Simulation summary

Crystal; Space group; System; Method; Remark; Result; lab value
ZnCdS2; #115; under biaxial strain of -2.4% in the (001) plane; SCAN; -; "energy relative to the unstrained cell 5.871 meV/atom; mean in-plane stress, positive in tension -1.784 GPa"; -
LaZn; Pm-3m; -1% biaxial strain in the (110) plane; DFT-PBEsol; -; volume 24.8 Å³ per atom; unstrained LaZn (Pm-3m): volume 26.37 Å³/atom (diffraction)
K3IO; Pm-3m; -; DFT-PBEsol; -; volume 29.2 Å³ per atom; volume 29.49 Å³/atom (diffraction)
AlCo2Nb; #123; -; DFT-PBEsol; -; formation energy -0.38 eV per atom; -
wurtzite ZnO; -; under biaxial strain of -1.5% in the (0001) plane; DFT-PBEsol; -; "shear modulus (Hill average) 38.11 GPa; Young's modulus (Hill average) 105.7 GPa; elastic constant C11 204.8 GPa; elastic constant C12 132.3 GPa; elastic constant C13 121.4 GPa"; "unstrained ZnO (P63mc): Young's modulus 123.5 GPa (ceramic, pore-free), C11 209.7 GPa (single crystal, 300 K), C13 105.1 GPa (single crystal); unstrained ZnO (wurtzite, P63mc): C12 119.7 GPa; unstrained ZnO (zincite, P63mc): shear modulus 46.3 GPa (298 K, isotropic average, constant electric field)"
AlGaN2; #166; under biaxial strain of -1% in the (11-20) plane; PET-OMat-S (machine-learned potential); -; volume 8.9 Å³ per atom; -
AgMo3; #221; -; DFT-PBEsol; -; elastic Debye temperature 404.8 K; -
omega-Ti; -; under 4 GPa pressure; PET-OMat-S (machine-learned potential); without LO-TO splitting; highest zone-center phonon 222 cm⁻¹; -
anatase (TiO2); -; under 5 GPa pressure; DFT-PBEsol; -; change in volume -2.667 %; -
PtCu; #187; -; DFT-r2SCAN; -; "lowest optical phonon at the zone centre (negative if imaginary) 95.14 cm⁻¹; resistivity from phonons at 300 K (in the basal plane) 3.537 μΩ cm; resistivity from phonons at 300 K (along c) 7.530 μΩ cm; electron-phonon coupling constant λ 0.190; electrons' mean free path at 300 K 19.98 nm"; -
scheelite-type WPbO4; -; -; PET-OMAD-S (machine-learned potential); -; volume 14.8 Å³ per atom; volume 14.89 Å³/atom (diffraction)
perovskite-type YRh3B; Pm-3m; -; DFT-PBE; -; density of states within about 0.2 eV of the Fermi level 0.736 states/eV per atom; -
CuAl2-type Cr2B; -; -; PET-OMAD-S (machine-learned potential); -; bulk modulus 267 GPa; -
rock salt SrS; -; -; MACE-MPA-0+D3(BJ) (machine-learned potential); -; volume 26.8 Å³ per atom; volume 27.27 Å³/atom (diffraction)
RhAl5Sc2; #139; -; DFT-PBEsol; -; "longitudinal speed of sound in a polycrystal 7.056 km/s; transverse speed of sound in a polycrystal 4.198 km/s; elastic Debye temperature 545.8 K"; -
W2BSi; P-6m2; -; DFT-r2SCAN; -; "density of states within about 0.2 eV of the Fermi level 0.554 states/eV per atom; mean Fermi velocity 3.899 10⁵ m/s; shear modulus (Hill average) 83.27 GPa; Young's modulus (Hill average) 226.3 GPa; elastic constant C11 306.3 GPa; elastic constant C12 258.2 GPa"; -
cubic BaCl2; #225; -; rSCAN; -; "Poisson's ratio (Hill average) 0.324; longitudinal speed of sound in a polycrystal 3.782 km/s; transverse speed of sound in a polycrystal 1.928 km/s; elastic Debye temperature 200.4 K"; -
calcite-type ZnCO3; -; -; HSE06@PBE; -; computed smallest direct gap 6.875 eV; -
AgY; #221; -; DFT (LDA); -; "density of states within about 0.2 eV of the Fermi level 0.656 states/eV per atom; mean Fermi velocity 5.448 10⁵ m/s"; -
Ti2Pt2GeSi; P-4m2; -; PET-OMAD-S (machine-learned potential); -; volume 16.9 Å³ per atom; -
rock salt LiF; -; uniaxial strain ∥ [001]: +1%; DFT-PBEsol; without LO-TO splitting; highest zone-center phonon 311 cm⁻¹; unstrained LiF (Fm-3m): highest zone-centre phonon 305.2 cm⁻¹
HgZnSe2; R3m; -; DFT-PBEsol; without LO-TO splitting; highest zone-center phonon 209 cm⁻¹; -
Cu3Au-type Pt3Sc; -; uniaxial strain ∥ [001]: +3%; DFT-PBEsol; -; "density 16.77 g/cm³; mean distance to the nearest neighbour 2.768 Å; shortest distance from Pt to its first shell of neighbours 2.768 Å; longest distance from Pt to its first shell of neighbours 2.824 Å; mean transverse strain -0.957 %"; -
inverse perovskite InSc3N; -; -; rev-vdW-DF2; -; volume 17.5 Å³ per atom; volume 17.60 Å³/atom (diffraction)